DFT results

r2SCAN+U predicts that Rb5Co2O7 [Cmce] has a theoretical VBM–CBM gap of 1.2 eV.
r2SCAN gives Sr4Ca5Al8 [P-6m2] a theoretical VBM–CBM gap of 0.0 eV.
r2SCAN+U gives triclinic SrFe2O4 [P-1] a volume of 13 Å3/atom. Experimentally, SrFe2O4 (P21/c) has a volume of 14.32 Å³/atom (diffraction).
HSE06 predicts that AlF3·H2O [Cm] has a theoretical direct gap Eg^dir of 8.92 eV.
r2SCAN+rVV10 predicts that monoclinic CuGaO3 [C2/m] has a density ρ of 5.89 g/cm³, a formation energy ΔEcp relative to the most competing phases of 79 meV atom⁻¹ and an E_coh per atom of 4.47 eV/atom.
HSE06 gives K4PtS2 [R-3m] a formation energy from the elements of -1.0 eV/atom.
r2SCAN predicts that monoclinic Pd5Ag2ZnSn2 [C2/m] has a modulus of elasticity in shear of 25 GPa and a Young's modulus of 71 GPa.
r2SCAN gives AgAuTe4 [P2/c] a magnetization M of 0.0 μB per atom.
r2SCAN gives Mn6FeAlSi2 [Cmcm] a max. atomic moment of 3.27 μB, a saturation magnetization of 0.00 T, an absolute DOS spin polarization at EF of 0.0 % and an energetic preference for ferromagnetism over the lowest-lying alternative ordering of -36 meV per magnetic atom.
HSE06+D3 gives monoclinic dibismuth tetroxide (BiO2) [C2/c] a theoretical VBM–CBM gap of 2.6 eV. Experimentally, BiO2 (C2/c) has a band gap of 2.0 eV (powder).
r2SCAN gives KLi2AlF6 [P63mc] a volume of 12 Å3/atom.
r2SCAN+rVV10 predicts that orthorhombic Rb3AlSb2 [Ibam] has a volume of 40 Å3/atom.
PBE0 predicts that trigonal caesium hexafluorohafnate (Cs2HfF6) [P-3m1] has a magnetization M of 0.0 μB per atom.
r2SCAN predicts that tetragonal W2CoIr4Ga [P4/mmm] has a max. atomic moment of 2.17 μB, a saturation magnetization of 0.00 T, an absolute DOS spin polarization at EF of 0.0 % and an energetic preference for ferromagnetism over the lowest-lying alternative ordering of -14 meV per magnetic atom.
r2SCAN predicts that Li2WSiO6 [R3] has a magnetization M of 0.0 μB per atom.
r2SCAN+rVV10 gives Cs2PuCl6 [P-3m1] a max. atomic moment of 3.85 μB, a saturation magnetization of 0.16 T and an energetic preference for ferromagnetism over the lowest-lying alternative ordering of 1 meV per magnetic atom.
r2SCAN predicts that orthorhombic RbNaPtAs2 [Cmcm] has a volume of 32 Å3/atom.
r2SCAN gives Lu2YPt2 [R-3] a density ρ of 11.87 g/cm³, an E_coh per atom of 5.97 eV/atom and a DOS at EF of 0.956 per eV per atom.
r2SCAN predicts that monoclinic lead metagermanate has a density ρ of 6.69 g/cm³, a formation energy ΔEcp relative to the most competing phases of 12 meV atom⁻¹ and an E_coh per atom of 4.68 eV/atom. Experiment gives PbGeO3 (phase not stated) a density of 6.54 g/cm³ (single crystal).
r2SCAN+U, with Eu²⁺ and U = 5 eV gives rock salt europium sulphide [Fm-3m] a lowest-lying empty 4f level position calculated with r2SCAN + Hubbard U of 11.2 eV and a position of the highest occupied 4f level (r2SCAN+U) of 0.9 eV.
r2SCAN+rVV10 gives CsLa2Br4Cl [I4/mcm] a volume of 32 Å3/atom.
r2SCAN predicts that LiYGe [P-62m] has a volume of 20 Å3/atom.
r2SCAN+rVV10 gives TlReOCl5 [Ama2] a formation energy from the elements of -1.1 eV/atom.
r2SCAN predicts that rhombohedral Ca3Ag2 [R-3] has a formation energy from the elements of -0.3 eV/atom.